r²SCAN+rVV10 predicts that ScSnTe3 (P21/m) has a volume of 31.7 Å³/atom.

r²SCAN predicts that LiAc2SbS6 (P21/c) has a volume of 23.7 Å³/atom.

r²SCAN gives ordered Ba0.75Sr0.25Mg2 (P3m1) a volume of 33.3 Å³/atom.

r²SCAN+rVV10 gives the rubidium indium arsenide Rb6InAs3 (P21/m) a volume of 35.5 Å³/atom.

r²SCAN predicts that NaCO2Cl (C2/m) has a volume of 18.4 Å³/atom.

r²SCAN+rVV10 gives K2Tb2US6 (C2/m) a volume of 28.1 Å³/atom.

r²SCAN predicts that Cu9O2(PO4)4(OH)2 (P-1) has a volume of 10.7 Å³/atom. Experiment gives it a volume of 10.77 Å³/atom (297 K, diffraction).

r²SCAN predicts that the hafnium zinc nitride Hf2ZnN (P63/mmc) has a volume of 15.5 Å³/atom.

r²SCAN gives the sodium strontium fluoride Na3Sr2F7 (I4/mmm) a volume of 19.6 Å³/atom.

r²SCAN predicts that intermetallic WMn2Pd9 (P4/mmm) has a volume of 14.9 Å³/atom.

r²SCAN predicts that CuNb(PO4)2 (P21/m) has a volume of 12.5 Å³/atom.

r²SCAN gives K2Ga2As2O7 (Imm2) a volume of 18.0 Å³/atom.

r²SCAN gives the yttrium platinum germanide Y2Pt6Ge (C2/m) a volume of 18.0 Å³/atom.

r²SCAN predicts that ZrAg2Zn9 (R-3m) has a volume of 15.2 Å³/atom.

r²SCAN+rVV10 gives Ba3Sn2P4 (P21/c) a volume of 30.7 Å³/atom. When Ba3Sn2P4 (P21/c) is measured, the volume is 30.63 Å³/atom (diffraction).

r²SCAN predicts that intermetallic LaTiPd6 (P4/mmm) has a volume of 16.6 Å³/atom.

r²SCAN+rVV10 gives NpI2Cl3 (Imm2) a volume of 44.5 Å³/atom.

r²SCAN gives intermetallic LaY2In2 (P-1) a volume of 30.2 Å³/atom.

r²SCAN predicts that intermetallic Rb2Mg5Tl3 (I4/mmm) has a volume of 30.9 Å³/atom.

r²SCAN predicts that intermetallic CaHf2Ir3 (P4/mmm) has a volume of 18.4 Å³/atom.

r²SCAN predicts that CeInOS2 (P4/nmm) has a volume of 19.9 Å³/atom. Experiment gives it a volume of 20.07 Å³/atom (150 K, diffraction).

r²SCAN gives the iron cobalt phosphide FeCoP2 (P21/m) a volume of 11.2 Å³/atom.

r²SCAN+rVV10 predicts that the calcium copper antimonide Ca6CuSb2 (P-62m) has a volume of 30.0 Å³/atom.

r²SCAN+U gives CrRhSbO6 (P42nm) a volume of 10.7 Å³/atom.

r²SCAN+U predicts that the cadmium manganese titanium oxide CdMn2TiO6 (R3) has a volume of 11.0 Å³/atom.

r²SCAN+rVV10 gives Cs2OsCl6 (Fm-3m) a volume of 28.8 Å³/atom.

r²SCAN predicts that intermetallic LaMgIr (P-62m) has a volume of 22.5 Å³/atom.

r²SCAN predicts that the thorium aluminum carbide Th2Al2C3 (Pnnm) has a volume of 15.8 Å³/atom.

r²SCAN predicts that BaSrCuGe2Si (Fmmm) has a volume of 24.9 Å³/atom.

r²SCAN+rVV10 gives C16H18ClNO3 (P-1) a volume of 9.4 Å³/atom.

r²SCAN+rVV10 predicts that the cesium protactinium plutonium telluride Cs2Pa2PuTe6 (C2/m) has a volume of 43.6 Å³/atom.

r²SCAN gives intermetallic ScRhCu2 (I4/mmm) a volume of 13.9 Å³/atom.